formula	symmetry	system	lab value	theory	remark	cell volume per atom [Å³ per atom]
Cu₃Mo₂Pt₆W	Cmmm, No. 65	(001)-plane biaxial strain: +2%	-	PET-OMat-S (machine-learned potential)	-	14.9
BaAg2SnSi	I4mm	-	-	r2SCAN-L	-	24.5
CoN₂Ti	P3m1, No. 156	-	-	PET-OMat-S (machine-learned potential)	-	9.9
Ge₂Sn	P6₂22, No. 180	-	-	r2SCAN meta-GGA	-	21.7
RuS₄Sr₂	I4/mmm, No. 139	at a pressure of 2 GPa	-	GGA-PBEsol	-	21.5
Pb3HgTe4	C2/c	P1 order with 42% unlike pairs	-	GGA-PBEsol	-	32.3
Bi2GeO5	Cmc21	-2% biaxial strain in the (100) plane	unstrained Bi2GeO5 (Cmc21): volume = 14.46 Å³/atom (diffraction)	GGA-PBEsol	-	14.1
AmO₂	I4₁/amd, No. 141	-	AmO2 (Fm-3m): volume = 12.95 Å³/atom (diffraction)	GGA-PBEsol	-	16.6
B₂La₂N₂NiRh	P4̄m2, No. 115	-	-	PET-OMat-S (machine-learned potential)	-	13.6
Cd₃S₃Te₄Zn₄	R3m, No. 160	-	-	GGA-PBEsol	-	26.5
AgBaHO	P4/nmm, No. 129	-	-	r2SCAN meta-GGA	-	16.1
BiMnO₃	R3, No. 146	-	-	MACE-MPA-0 (machine-learned potential)	not the ground state; doubtful	12.8
CoGa₄IrSc₂	Amm2, No. 38	(001)-plane biaxial strain: +2%	-	r2SCAN meta-GGA	-	16.4
Au₂CuIn₄	C2/m, No. 12	at a pressure of 1 GPa	-	r2SCAN meta-GGA	-	20.8
Ir₂LaZn₂	I4/mmm, No. 139	-	-	HSE06 hybrid DFT	-	18.7
Au₅Co	P4/mmm, No. 123	(001)-plane biaxial strain: +1.5%	-	EAM (force field)	-	16.0
As₆AuGa₂Sb₃	P3m1, No. 156	-	-	rev-vdW-DF2	-	28.4
BiCaLi	P6₃/mmc, No. 194	-	-	rev-vdW-DF2	-	26.5
AgSn4	Ccce	-	-	GGA-PBEsol	-	25.0
CaFeOS	Cmc21	-	CaFeOS (P63mc): volume = 17.29 Å³/atom (293 K, diffraction)	r2SCAN meta-GGA	-	17.6
F₆MgTi	R3̄, No. 148	-	-	SevenNet-l3i5 (machine-learned potential)	doubtful	14.6
AgCuSe6	C2/m	-2% biaxial strain in the (100) plane	-	r2SCAN+rVV10	-	24.0
Cd₇HgS₆Se₂	P3m1, No. 156	-	-	GGA-PBEsol	-	25.7
C₃H₅N₉	P1̄, No. 2	-	volume = 9.92 Å³/atom (150 K, diffraction)	HSE06+D3	-	9.8
F₆PbRbRh	F4̄3m, No. 216	at a pressure of 6 GPa	-	OFR2	-	13.1
Ba₃O₉Ti₂Zr	Pmm2, No. 25	at a pressure of 6 GPa	-	r2SCAN meta-GGA	-	13.2
CoCu₄Pd₂	R3m, No. 160	-	-	GGA-PBEsol	-	12.3
As₂MnSe₂	P3̄m1, No. 164	-	-	vdW-DF-cx	-	21.1
C16H10ZnN4O2	P-1	at 1 GPa	-	PET-OMAD-S+D3(BJ) (machine-learned potential)	-	9.0
hexagonal GeMn₃	-	-	-	MACE-MPA-0 (machine-learned potential)	-	11.9
Cd₃MgSe₆Zn₂	Cm, No. 8	(001)-plane biaxial strain: -1%	-	r2SCAN meta-GGA	-	26.1
PSnTe₂Y₄	P2/m, No. 10	-	-	DFT-LDA	-	26.1